Calculations on a 2D form of Ga6Te2SeS3 with HSE06@PBE (remark: doubtful) yield a VBM depth below vacuum of 6.22 eV.

Calculations on an In3AlGa2P3As3(010) slab in Cm, monoclinic (6.1 Å film) with PBEsol+D3 yield a VBM depth below vacuum of 5.21 eV.

Calculations on the (010) surface of HgZn3S4 in Cm (5.9 Å film) with PBE yield a VBM depth below vacuum of 6.07 eV.

With HSE03, we obtain for a wolframite-type ScTaO4(001) slab in P2/c, monoclinic (7.6 Å film) a VBM depth below vacuum of 7.34 eV.

With LDA, we obtain for an InI(010) slab in Cmcm, orthorhombic (12.4 Å film) a VBM depth below vacuum of 4.71 eV.

With LDA, we obtain for a 2D form of GeCrTe3 a VBM depth below vacuum of 4.97 eV.

Calculations on a tetragonal BaO2(001) slab in I4/mmm, tetragonal (3.4 Å film) with HSE06@PBE yield a VBM depth below vacuum of 5.50 eV.

Calculations on a rock-salt RbH(110) slab in Fm-3m, cubic (8.4 Å film) with TPSS yield a VBM depth below vacuum of 3.27 eV.

With HSE06@PBE, we obtain for a corundum-type In2S3(0001) slab (11.7 Å film) a VBM depth below vacuum of 7.40 eV.

Calculations on a MgIn2TiN4(11-20) slab in P-6m2, hexagonal (8.8 Å film) with PBE yield a VBM depth below vacuum of 4.40 eV.

With PBEsol, we obtain for the (11-20) surface of PbSnSe2 in R-3m (8.5 Å film) a VBM depth below vacuum of 4.57 eV.

Calculations on a 2D form of MoS2 with RPBE yield a VBM depth below vacuum of 5.86 eV.

With PBEsol, we obtain for a baddeleyite-type NbNO(010) slab in P21/c, monoclinic (5.0 Å film) a VBM depth below vacuum of 3.23 eV.

Calculations on the (11-20) surface of CuPt-ordered AlGaAs2 in R3m (8.1 Å film) with WC yield a VBM depth below vacuum of 5.14 eV.

With PBEsol+D3, we obtain for a 2H-AlP(10-10) slab (6.7 Å film) a VBM depth below vacuum of 5.84 eV.

With WC, we obtain for the (11-20) surface of PbSnTe2 in R-3m (4.5 Å film) a VBM depth below vacuum of 4.46 eV.

Calculations on the (11-20) surface of ScGaZnO4 in R3m (4.9 Å film) with HSE03 yield a VBM depth below vacuum of 6.58 eV.

Calculations on an ordered In0.2Ga0.8As0.8Sb0.2(11-20) slab in R3m, rhombohedral (8.3 Å film) with PBE+D3(BJ) yield a VBM depth below vacuum of 4.69 eV.

With HSE06@PBE, we obtain for a sheet of orthorhombic GeS in Pnma (2 layers) a VBM depth below vacuum of 5.22 eV. Measurements on GeS (orthorhombic (GeS-type, Pnma)) find an ionisation energy of 5.7 eV (photoemission).

Calculations on a 4H-ZnS(10-10) slab (16.7 Å film) with HSEsol yield a VBM depth below vacuum of 6.53 eV. As measured, ZnS (phase not stated) has an ionisation energy of 7.5 eV.

With HSE06, we obtain for a 2D form of ordered W0.25Mo0.75S2 in Cm, monoclinic (2 layers) (remark: doubtful) a VBM depth below vacuum of 5.73 eV.

Calculations on an ordered AgCl0.5Br0.5(11-20) slab in R-3m, rhombohedral (8.1 Å film) with PBE yield a VBM depth below vacuum of 5.78 eV.

With PBE+D3(BJ), we obtain for a 2D form of ZrSn3S8 in P2/m, monoclinic (2 layers) a VBM depth below vacuum of 6.59 eV.

Calculations on an alpha-quartz SiO2(0001) slab (7.3 Å film) with r2SCAN+rVV10 yield a VBM depth below vacuum of 8.82 eV. Experimentally, SiO2 (amorphous) has an ionisation energy of 9.4 eV.